δ2-molybdenum mononitride, under uniaxial strain of +1% in the [0001] direction by MACE-MPA-0 (machine-learned potential) -> volume 10.3 Å³ per atom; vs measured: unstrained MoN (P63mc): volume = 10.01 Å³/atom (diffraction)